Computed values

Calculations on Sn3GeSi2N8 (Pm) with DFT-PBEsol yield a volume of 13.4 Å3/atom.
Calculations on the beta-silicon nitride (0001) surface (film thickness 7.3 Å) with AM05 yield an electron affinity of 3.86 eV. When Si3N4 (amorphous) is measured, the electron affinity is 2 eV.
Calculations on Fe₂PtPd (No. 47) with DFT-PBE yield a magnetic moment per atom of 1.62 Bohr magnetons per atom.
With PET-MAD-S 1.6 (machine-learned potential), we obtain for Ti₃Hf₂C₂N₃ (No. 160) a compression modulus of 243 GPa.
Calculations on an isolated sheet of ordered InSe₀.₅S₀.₅ (No. 160) (4-layer slab) with PBE+D3(BJ) (remark: doubtful) yield a direction-averaged hole mass mh (harmonic mean) of 2.198 m_0.
With DFT (LDA), we obtain for a Cd dopant on an Y site in ScYAlN₃ (No. 156) (substituted fraction x = 1/4) (remark: doubtful) a net spin magnetic moment per cell of 0.143 μB and a maximum site-projected spin moment of 0.013 μB.
Calculations on YAl₃N₄ (No. 12) with DFT-PBEsol yield a calculated electronic band gap of 1.65 eV.
With vdW-DF, we obtain for Hf2N2Se (P-3m1) (remark: doubtful: it includes the strain energy of another functional's geometry) a formation energy from the elements of -1.82 eV atom⁻¹.
With AM05, we obtain for a Cd dopant on a Mg site in Mg₄SnSiO₈ (No. 216) (substituted fraction x = 1/8) a calculated widest band gap in the vicinity of the Fermi level of 2.149 eV and a calculated electronic gap between occupied and empty levels of 2.149 eV.
With DFT-PBEsol, we obtain for CsLiBrCl (No. 129) a formation energy from the elements of -1.86 eV atom⁻¹.
Calculations on InAlAsSb (No. 6) with RPBE yield a volume of 30.4 Å3/atom.
Calculations on the Rb₂SnO₂ (100) surface (No. 19) (film thickness 8.8 Å) with DFT-PBE yield a surface formation energy of 0.20 J/m².
Calculations on a (110) film of ZrSnS4 (about 8 Å thick ({100} on the underlying cubic axes)) with HSE06@PBE yield a calculated electronic band gap of 1.86 eV.
With DFT-PBEsol, we obtain for BaCaTa2O6 (Fm-3m) a D(E) averaged from about 0.4 eV below to about 0.4 eV above EF of 0.229 states/eV per atom and an energy relative to the composition-weighted average of BaTaO₃ and CaTaO₃ in their Pm3̄m forms of 8.840 meV atom⁻¹.
With AM05, we obtain for YInTeSe (R3m) (remark: doubtful: it includes the strain energy of another functional's geometry) a formation energy from the elements of -1.16 eV atom⁻¹.
With DFT-PBE, we obtain for the HfNF (100) surface (No. 31) (film thickness 8.3 Å) an average nearest-neighbour interatomic distance of 2.034 Å, a film thickness (nucleus to nucleus) of 6.717 Å and a shortest interatomic distance of 1.938 Å.
With DFT-PBE, we obtain for the PtPdSi₂ (100) surface (No. 31) (film thickness 3.6 Å) a D(E) averaged from about 0.2 eV below to about 0.2 eV above EF of 0.649 states/eV per atom.
Calculations on a neutral Ir vacancy defect in TiIr₂Al (No. 123) (32-atom host supercell, chemical potentials taken from the elemental phases) with DFT-r2SCAN yield a defect formation energy of 2.07 eV.
Calculations on CoNiCu (No. 44) with DFT-PBEsol yield a magnetic moment per atom of 0.75 Bohr magnetons per atom.
Calculations on the Li₃Cl₂I (100) surface (No. 139) (film thickness 5.8 Å) with DFT (LDA) (remark: doubtful: the cell's symmetry or starting geometry may have kept it from a lower structure) yield an IP of 4.77 eV.
With DFT-PBE, we obtain for W₄Ag (No. 69) a unit-cell parameter a of 3.179 Å, a lattice constant b of 4.471 Å, a c-axis length of 23.10 Å, a theoretical density of 17.05 g/cm^3, an average nearest-neighbour interatomic distance of 2.735 Å and a shortest interatomic distance of 2.732 Å.
Calculations on the BaCd₂SbBi (112̄0) surface (No. 156) (film thickness 7.4 Å) with DFT-PBE yield an IP of 3.66 eV.
With DFT-PBEsol, we obtain for TiAlO₃ (No. 161) an elastic constant C13 of 131.9 GPa, an elastic constant C33 of 324.4 GPa, an elastic constant C44 of 87.13 GPa and a maximum site-projected spin moment of 0.679 μB.
Calculations on a Zn dopant on a Ti site in B2 RuTi (No. 221) (6.25% Zn doping) with DFT-r2SCAN yield a D(E) averaged from about 0.4 eV below to about 0.4 eV above EF of 0.252 states/eV per atom.
Calculations on the (010) surface of beta-TaNO (P21/c) (7.5 Å film) with HSE06@PBE yield a calculated Eg (direct) of 1.724 eV. Measurements on bulk TaNO (P21/c) find a smallest direct gap of 2.67 eV (powder, optical).
Calculations on ordered Ga₁.₅Al₀.₅O₃ (No. 8) with DFT-PBEsol yield a unit-cell parameter a of 12.20 Å, a lattice constant b of 3.025 Å and a c-axis length of 5.768 Å.
Calculations on zinc-blende Si₀.₅Ge₀.₅ with GFN1-xTB (tight binding) yield a longitudinal sound speed in the polycrystalline material of 5.953 km/s, a S-wave velocity of the polycrystalline material of 3.279 km/s and a Debye characteristic temperature from elastic data of 381.8 K.
Calculations on TiNbC₂ (No. 166) with DFT-r2SCAN yield a D(E) averaged from about 0.2 eV below to about 0.2 eV above EF of 0.299 states/eV per atom and an average vF of 6.575 10⁵ m/s.
With DFT-PBEsol, we obtain for the IrGa₃ (100) surface (No. 136) (film thickness 6.5 Å) a D(E) averaged from about 0.2 eV below to about 0.2 eV above EF of 0.475 states/eV per atom.
Calculations on the NaSi₂ (001) surface (No. 213) (film thickness 6.4 Å) with DFT-HSE06 yield a calculated electronic band gap of 0.59 eV.
With DFT-r2SCAN, we obtain for GdY₅ (No. 38) a magnetic moment per atom of 1.84 Bohr magnetons per atom.
Calculations on the (110) surface of Cd2Sn3O8 (C2/m) (10.9 Å film) with DFT-PBEsol yield an IP of 6.74 eV.